Calculations on the cobalt sulfide CoS (space group P6_3/mmc) with r2SCAN meta-GGA yield a computed energy gap of 0.00 eV. With PBE0, we obtain for the cobalt tantalum oxide CoTa2O6 (space group P4_2/mnm) a computed energy gap of 4.71 eV. Measurements on it find an optical gap of 3.22 eV (taking the gap as direct, at an unstated temperature, by diffuse reflectance, on a powder). With HSE06 hybrid DFT, we obtain for the scandium gallium aluminum phosphide Sc3Ga2Al3P8 (space group Cmm2) a computed energy gap of 1.68 eV. Calculations on intermetallic Ta3Sn (space group Pm-3n) (biaxial ε∥ = -2%, (110) plane) with r2SCAN meta-GGA yield a computed energy gap of 0.00 eV. Experimentally, unstrained Ta3Sn (A15, Pm-3n) has a band gap of 0 eV (a metal, no gap). With DFT (PBEsol), we obtain for the niobium molybdenum oxide Nb2MoO8 (space group Cmm2) (biaxial ε∥ = +1%, (001) plane) a computed energy gap of 1.25 eV. Calculations on PbH3BrClF (space group Pnma) (4 GPa) with rVV10 yield a computed energy gap of 1.64 eV. With AM05, we obtain for the zirconium titanium silicide Zr3Ti5Si8 (space group Pm) a computed energy gap of 0.00 eV. With GW (G0W0@r2SCAN), we obtain for the strontium tin titanium oxide SrSn3Ti4O12 (space group Amm2) a computed energy gap of 2.96 eV. Calculations on intermetallic Co4NiPt4Cu (space group Cm) (4.5 GPa) with HSE06 hybrid DFT yield a computed energy gap of 0.00 eV. Calculations on intermetallic Hf2Pt3Cu3 (space group Pmmm) with MS1 yield a computed energy gap of 0.00 eV. With DFT (PBEsol), we obtain for the magnesium lanthanum tantalum oxide MgLa2TaO6 (space group R-3) (biaxial ε∥ = -1%, (11-20) plane) a computed energy gap of 0.00 eV. With SOGGA11-X, we obtain for the cesium sodium osmium oxide CsNaOsO4 (space group I-4) a computed energy gap of 4.36 eV. With M06, we obtain for Y2S2Te (space group I4/mmm) a computed energy gap of 1.80 eV. With HSE06 hybrid DFT, we obtain for the copper gallium manganese selenide CuGa4MnSe8 (space group R3m) (constrained to the CuIn4MnSe8 lattice) a computed energy gap of 0.00 eV. Calculations on Al5P2Sb3 (space group Imm2) with r2SCAN0 yield a computed energy gap of 1.82 eV. Calculations on cubic CaSiO3 perovskite (-1.5% uniaxial deformation along [001]) with rMGGAC (remark: doubtful: the run may have ended in a false, metastable or unconverged electronic or spin state) yield a computed energy gap of 5.36 eV.